Simulation summary

rutile TiO2 (#136), H incorporated on the O sublattice, 1 in 16
functional: r2SCAN
unit-cell edge length a: 4.611 angstrom
length of lattice vector c: 2.957 angstrom
⟨d⟩ from the doped site to its 3 NNs: 2.116 angstrom
relative variation of the volume per atom: 0.748 %

AlInScN3 (#44)
functional: PBE
unit-cell edge length a: 3.127 angstrom
lattice parameter b: 4.529 angstrom
length of lattice vector c: 9.403 angstrom
theoretical density: 5.706 g/cm3
mean distance to the closest neighbouring atom: 2.141 angstrom
average bond length from In to its 6 closest atoms: 2.296 angstrom

AlN (F-43m), Ge substituting for Al, 1 in 27
functional: r2SCAN
unit-cell edge length a: 4.372 angstrom
⟨d⟩ from the doped site to its 4 NNs: 1.882 angstrom
relative variation of the volume per atom: 0.124 %

GaNi2HfAs (#107)
functional: PBE
unit-cell edge length a: 3.824 angstrom
length of lattice vector c: 10.19 angstrom
theoretical density: 9.820 g/cm3
mean distance to the closest neighbouring atom: 2.454 angstrom
shortest interatomic distance: 2.331 angstrom

Ga2YLuO6 (#44), Cl incorporated on the O sublattice (next to 2 Ga and 1 Lu), 16.7% Cl
functional: r2SCAN
unit-cell edge length a: 5.604 angstrom
lattice parameter b: 8.601 angstrom
length of lattice vector c: 5.577 angstrom
⟨d⟩ from the doped site to its 3 NNs: 2.617 angstrom
relative variation of the volume per atom: 23.08 %

GeSi9C4 (#8), As incorporated on the Si sublattice (site 4 of 9), 1 in 18
functional: r2SCAN
unit-cell edge length a: 14.98 angstrom
lattice parameter b: 3.417 angstrom
length of lattice vector c: 8.472 angstrom
mean shortest interatomic distance from the doping site: 1.997 angstrom
relative variation of the volume per atom: 0.416 %

InAs
functional: PBE
unit-cell edge length a: 6.190 angstrom
observed: a = 6.06 Å (300 K)

AlCu2Mo (#123)
functional: PBE
unit-cell edge length a: 2.784 angstrom
length of lattice vector c: 6.956 angstrom
theoretical density: 7.699 g/cm3
mean distance to the closest neighbouring atom: 2.584 angstrom
shortest interatomic distance: 2.539 angstrom

TlPbI3 (Cmcm)
functional: PBEsol
unit-cell edge length a: 4.570 angstrom
lattice parameter b: 14.88 angstrom
length of lattice vector c: 11.67 angstrom
observed: a = 4.622, b = 14.871, c = 11.814 Å (295 K, powder X-ray diffraction, on the paper's own axes)

Sb2S3 (#12)
functional: PBE+D3(BJ)
unit-cell edge length a: 14.02 angstrom
lattice parameter b: 3.796 angstrom
length of lattice vector c: 9.003 angstrom

4H-SiC (#186), B incorporated on the C sublattice (site 2 of 2), 1 in 16
functional: r2SCAN
unit-cell edge length a: 3.086 angstrom
length of lattice vector c: 10.16 angstrom
⟨d⟩ from the doped site to its 4 NNs: 1.944 angstrom
relative variation of the volume per atom: 1.422 %

HfNi2Si2 (I4/mmm)
functional: PBEsol
unit-cell edge length a: 3.711 angstrom
length of lattice vector c: 9.601 angstrom

SnAlLi5Ag (#160)
functional: PBEsol
unit-cell edge length a: 4.562 angstrom
length of lattice vector c: 22.37 angstrom

Zn3CdMg2O6 (#156)
functional: PBEsol
unit-cell edge length a: 3.296 angstrom
length of lattice vector c: 15.98 angstrom

Rh2CuSe4 (#141)
functional: r2SCAN
unit-cell edge length a: 7.286 angstrom
length of lattice vector c: 10.30 angstrom

AlF3 (#63)
functional: PBEsol
unit-cell edge length a: 6.982 angstrom
lattice parameter b: 12.04 angstrom
length of lattice vector c: 7.158 angstrom
observed: a = 6.931, b = 12.002, c = 7.134 Å (diffraction, on the paper's own axes)

LiNbO3-type TiZnO3 (#161)
functional: PBEsol
unit-cell edge length a: 5.079 angstrom
length of lattice vector c: 13.73 angstrom
observed: a = 5.095, c = 13.718 Å (powder X-ray diffraction)

SnCs4S4 (#215), Cl incorporated on the S sublattice, 1 in 16
functional: PBE
unit-cell edge length a: 7.237 angstrom
mean shortest interatomic distance from the doping site: 3.445 angstrom
relative variation of the volume per atom: 4.208 %

Al7AsSb6 (#160), Zn incorporated on the Al sublattice (site 1 of 7), 3.57% Zn
functional: r2SCAN
unit-cell edge length a: 4.314 angstrom
length of lattice vector c: 74.32 angstrom
⟨d⟩ from the doped site to its 4 NNs: 2.624 angstrom
relative variation of the volume per atom: -0.214 %

GaInAs2 (#160)
functional: PBE
unit-cell edge length a: 4.224 angstrom
length of lattice vector c: 41.46 angstrom

CdMgO2 (#115), Al incorporated on the Mg sublattice, 1 in 8
functional: PBEsol
unit-cell edge length a: 3.358 angstrom
length of lattice vector c: 4.908 angstrom
⟨d⟩ from the doped site to its 4 NNs: 1.803 angstrom
relative variation of the volume per atom: -0.650 %

AlMn2B2 MAB phase, Fe incorporated on the Mn sublattice, 1 in 10
functional: PBE
unit-cell edge length a: 2.891 angstrom
lattice parameter b: 11.07 angstrom
length of lattice vector c: 2.843 angstrom
⟨d⟩ from the doped site to its 6 NNs: 2.136 angstrom
relative variation of the volume per atom: 0.360 %

NiCoB2 (#26)
functional: PBE
unit-cell edge length a: 2.985 angstrom
lattice parameter b: 3.913 angstrom
length of lattice vector c: 5.434 angstrom
theoretical density: 7.286 g/cm3
mean distance to the closest neighbouring atom: 1.950 angstrom
shortest interatomic distance: 1.798 angstrom

Ti2SiGe (Pmmm), Al substituting for Ge, under -1.2% of biaxial strain in the (100) plane (on the ordered crystal's own axes), 1 in 8
functional: PBE
unit-cell edge length a: 3.722 angstrom
lattice parameter b: 3.745 angstrom
length of lattice vector c: 4.393 angstrom
⟨d⟩ from the doped site to its 12 NNs: 2.766 angstrom
relative variation of the volume per atom: 0.357 %

ReMgSr2O6 (#225)
functional: PBE
unit-cell edge length a: 7.957 angstrom

TaW (Cmmm)
functional: PBE
unit-cell edge length a: 3.238 angstrom
lattice parameter b: 4.624 angstrom
length of lattice vector c: 4.539 angstrom
theoretical density: 17.83 g/cm3
mean distance to the closest neighbouring atom: 2.788 angstrom
shortest interatomic distance: 2.788 angstrom

HfZr2Se6, sheet
functional: PBEsol
unit-cell edge length a: 6.460 angstrom
thickness d from the bottommost to the topmost atom: 3.152 angstrom

InGa4AlN6 (Cm)
functional: PBEsol
unit-cell edge length a: 11.90 angstrom
lattice parameter b: 3.221 angstrom
length of lattice vector c: 7.688 angstrom

GaIn3Te2Se2 (#156), Pb incorporated on the In sublattice (next to 1 In and 3 Se), 1 in 12
functional: PBE+D3(BJ)
unit-cell edge length a: 4.134 angstrom
length of lattice vector c: 16.75 angstrom
⟨d⟩ from the doped site to its 4 NNs: 2.863 angstrom
relative variation of the volume per atom: 1.234 %

As4S3Se3 (Cm)
functional: PBE+D3(BJ)
unit-cell edge length a: 13.06 angstrom
lattice parameter b: 3.663 angstrom
length of lattice vector c: 9.110 angstrom
theoretical density: 4.849 g/cm3
mean distance to the closest neighbouring atom: 2.454 angstrom
β (conventional cell): 95.90 °
observed: As4S3Se3 (amorphous): density 3.92 g/cm³

IrCuAl2 (P4/mmm), Zn substituting for Al, 12.5% Zn
functional: r2SCAN
unit-cell edge length a: 2.977 angstrom
length of lattice vector c: 5.941 angstrom
⟨d⟩ from the doped site to its 8 NNs: 2.605 angstrom
relative variation of the volume per atom: -0.091 %

W2CO (#156)
functional: PBEsol
unit-cell edge length a: 2.937 angstrom
length of lattice vector c: 6.420 angstrom
theoretical density: 13.70 g/cm3
mean distance to the closest neighbouring atom: 2.010 angstrom
shortest interatomic distance: 1.960 angstrom